Simulation summary

MgCdSTe (P3m1); GGA-PBEsol (remark: doubtful); ε_∞ (isotropic average) 6.259; isotropically averaged refractive index n(λ → ∞) 2.502
Pt5ScSi (P4/mmm, no. 123); PET-MAD-S 1.6 (machine-learned potential); volume per atom 15.7 Å3/atom
Ca3Se4Sn (Cmmm, no. 65); GGA-PBEsol; volume per atom 25.9 Å3/atom
NbO5V (P4/nmm, no. 129), at p = 9 GPa; B1WC; theoretical direct band gap 3.086 eV
PtS4Ti (P-3m1, no. 164); r2SCAN+D3(BJ) (remark: without LO-TO splitting); ω_max(Γ) 373 1/cm
SnB2TiO6 (R-3), +1.6% biaxial strain in the (11-20) plane; GGA-PBEsol; volume per atom 11.3 Å3/atom
Mo2PtRh (P4/mmm, no. 123); GGA-PBEsol; lowest optical phonon frequency at Γ (imaginary shown as negative) 111.3 1/cm; phonon resistivity ρ_ph perpendicular to c at T = 300 K 12.45 micro-ohm cm; c-axis ρ_e-ph at 300 K 18.08 micro-ohm cm; EPC constant λ 0.546; electron mean free path at 300 K 7.148 nm
Mg2S5Zn3 (I-4m2, no. 119), lattice parameters set to Mg2Zn3Se5 values; r²SCAN; lowest optical phonon frequency at Γ (imaginary shown as negative) 59.15 1/cm; ε_∞ (isotropic average) 4.726; isotropically averaged refractive index n(λ → ∞) 2.174; optical anisotropy Δn (n_e − n_o) -0.033
As4CdGeHgSn (I-4, no. 82); WC; D(E) averaged from about 0.4 eV below to about 0.4 eV above E_F 0.197 states/eV per atom
SO2 (P21), at 3 GPa; r2SCAN+D3(BJ); volume per atom 14.8 Å3/atom [experiment: SO2 (Aea2) at ambient pressure: volume = 18.45 Å³/atom (143 K, diffraction)]
tellurium(IV) oxide (C2, no. 5), (100) in-plane biaxial strain of +1.5%; HISS; theoretical direct band gap 4.916 eV [experiment: unstrained TeO2 (alpha-TeO2 (paratellurite), P41212): smallest direct gap = 3.79 eV (powder, diffuse reflectance spectroscopy)]
Ca3SSe2 (Immm, no. 71); PET-OMat-S (machine-learned potential); Voigt–Reuss–Hill shear modulus 34.37 GPa; Hill Young's modulus E_H 83.93 GPa; VRH Poisson's ratio 0.221; polycrystalline P-wave velocity 5.333 km s⁻¹; polycrystalline transverse sound velocity 3.192 km s⁻¹; Debye temperature from elastic constants 357.5 K